Simulation summary

With optB88-vdW, we obtain for TaNbW2S4Se4 (P-6m2) a density of states within about 0.4 eV of the Fermi level of 0.408 states/eV per atom. With r²SCAN, we obtain for As2BaCuRu (I-4m2, #119) (ε_biax = +1% in the (001) plane) a lattice constant a of 4.137 Å, a lattice constant c of 12.58 Å, a density of 6.968 g/cm³, a mean distance to the nearest neighbour of 2.642 Å, a shortest distance from Ru to its first shell of neighbours of 2.436 Å and a longest distance from Ru to its first shell of neighbours of 2.436 Å. Calculations on CoNi9Pt2 (P4/mmm, #123) with PBE yield a net moment of 0.69 μB/atom. With r²SCAN, we obtain for CN2Nb2Ti (P3m1, #156) (-1.2% [11-20] uniaxial strain) a mean transverse strain of 0.383 %. With PBEsol, we obtain for O6Pb2SnTi (Fm-3m, #225) (under 3 GPa) a shear modulus (Hill average) of 71.91 GPa, a Young's modulus (Hill average) of 191.5 GPa, an elastic constant C11 of 320.7 GPa, an elastic constant C12 of 124.0 GPa and an elastic constant C44 of 58.20 GPa. Calculations on an isolated sheet of SSe5W3 (in-plane strain: +0.5%, biaxial) with revPBE yield an energy relative to the unstrained cell of 0.593 meV/atom and a mean in-plane stress, positive in tension of 0.706 N/m. Calculations on AlAu2Mg (P63/mmc, #194) with PBE (remark: doubtful: the k-mesh, or the interpolation on it, may be too coarse) yield a density of states within about 0.2 eV of the Fermi level of 0.219 states/eV per atom. With PBE, we obtain for ordered ZnS0.5Se0.5 (R3m, #160) a lowest optical phonon at the zone centre (negative if imaginary) of 47.32 cm⁻¹. With PET-OMat-S (machine-learned potential), we obtain for Zn2Te3O8 (C2/c) (+3% biaxial strain in the (001) plane) a volume of 16.3 Å³/atom. In experiments on unstrained Zn2Te3O8 (C2/c), the volume is 14.82 Å³/atom (diffraction). With r²SCAN, we obtain for Mg5O7Zn2 (C2/m, #12) (+4.5% [010] uniaxial strain) a hole mass (harmonic mean over directions) of 2.124 m_e, an energy relative to the unstrained cell of 11.33 meV/atom and a uniaxial stress, positive in tension of 7.969 GPa. With MACE-MPA-0 (machine-learned potential), we obtain for CNVW (Pmm2, #25) a shear modulus (Hill average) of 128.7 GPa, a Young's modulus (Hill average) of 339.1 GPa, a Poisson's ratio (Hill average) of 0.317, a longitudinal speed of sound in a polycrystal of 6.535 km/s, a transverse speed of sound in a polycrystal of 3.380 km/s and an elastic Debye temperature of 529.8 K. Calculations on CdGe2HgSr4 (R-3m, #166) (ε_biax = -3% in the (11-20) plane) with PBE yield an energy relative to the unstrained cell of 13.09 meV/atom and a mean in-plane stress, positive in tension of -2.402 GPa. With PBEsol, we obtain for BiFeO3 (R3c) (spins alternating (0001) planes) a largest spin moment on one atom of 3.389 μB and an energy relative to the ferromagnetic start of -242.4 meV per Fe atom. As measured, BiFeO3 (perovskite, R3c) has an ordered moment of 3.7 μB (for Fe, neutron diffraction). Calculations on bcc sodium with r²SCAN yield a density of states within about 0.2 eV of the Fermi level of 0.454 states/eV per atom and a mean Fermi velocity of 10.96 10⁵ m/s. With WC, we obtain for ordered In0.5Ga0.5N (P3m1, #156) a calculated band gap of 0.24 eV. In the lab, In0.5Ga0.5N (alloy, wurtzite, P63mc) shows a band gap of 1.75 eV (film, 295 K, optical absorption). With LDA, we obtain for Gd3AlC (Pm-3m) (-0.5% biaxial strain in the (001) plane) a density of states within about 0.2 eV of the Fermi level of 0.530 states/eV per atom, a spin polarisation near the Fermi level of -16.51 % and a largest spin moment on one atom of 6.954 μB. With PBE, we obtain for AlGaIn2N4 (Cm, #8) (+2.25% shear, axes [010] and [100]) a hole mass (harmonic mean over directions) of 0.260 m_e, an energy relative to the unstrained cell of 1.477 meV/atom and a shear stress of 1.560 GPa. Calculations on delta-Al3Pd2 (ε_biax = +3% in the (11-20) plane) with PBEsol yield a strain normal to the (11-20) plane of -2.446 %. Calculations on BP (boron phosphide) (P-6m2, #187) with HSE06@PBE yield a calculated smallest direct gap of 1.239 eV. Experiment gives BP (F-43m) a smallest direct gap of 4.25 eV (film, photo- and electroreflectance). Calculations on K2S5Si3Sr8 (Fmm2, #42) with r²SCAN yield a lattice constant a of 12.21 Å, a lattice constant b of 16.02 Å, a lattice constant c of 11.10 Å, a density of 3.132 g/cm³ and a mean distance to the nearest neighbour of 2.863 Å. Calculations on Mg4NaSc (F-43m, #216) (-2.4% [111] uniaxial strain) with PBE yield a density of states within about 0.2 eV of the Fermi level of 0.783 states/eV per atom. Calculations on Al2BiSe4 (P4/nnc, #126) with SevenNet-l3i5 (machine-learned potential) yield an energy of formation of -0.75 eV/atom. Calculations on V4SSe7 (P3m1) (on the lattice of Nb4SSe7) with PBE+D3(BJ) yield a calculated band gap of 0.00 eV. Calculations on OSTa (Cmmm, #65) with LDA yield a density of states within about 0.2 eV of the Fermi level of 0.481 states/eV per atom. With PBE+D3(BJ), we obtain for β-copper(II) selenide a density of states within about 0.4 eV of the Fermi level of 0.356 states/eV per atom. With SCAN, we obtain for BaS3Sn2 (Cmcm, #63) (remark: doubtful: it includes the strain energy of another functional's geometry) an energy of formation of -0.63 eV/atom. With PBE+rVV10L, we obtain for h-BN (P63/mmc) a calculated band gap of 3.73 eV. Experimentally, it has a band gap of 6.4 eV (hexagonal, approximate). With PBE+D3(BJ), we obtain for InS (indium monosulfide) (C2/m, #12) an energy relative to the P-6m2 structure of -14.30 meV/atom. With rVV10, we obtain for BiGeSbTe4 (R-3m, #166) (+2% [1-100] uniaxial strain) a lattice constant a of 4.463 Å, a lattice constant c of 82.62 Å, a density of 6.471 g/cm³, a mean distance to the nearest neighbour of 3.076 Å, a shortest distance from Te to its first shell of neighbours of 3.061 Å and a longest distance from Te to its first shell of neighbours of 3.327 Å. With MACE-MPA-0 (machine-learned potential), we obtain for Al2AsSb (Cm) (Cm order with 61% unlike pairs) an energy relative to the Cm order with 44% unlike pairs of -5.555 meV/atom. Calculations on CoPdRu2Si8 (R3m, #160) (under 9 GPa) with PBEsol yield a lattice constant a of 3.719 Å, a lattice constant c of 41.24 Å, a density of 5.971 g/cm³, a mean distance to the nearest neighbour of 2.339 Å, a shortest distance from Si to its first shell of neighbours of 2.201 Å and a longest distance from Si to its first shell of neighbours of 2.680 Å. Calculations on Sr2NCl (strontium nitride chloride) (R-3m, #166) with PBE yield a volume of 23.6 Å³/atom. In the lab, it shows a volume of 22.81 Å³/atom (diffraction).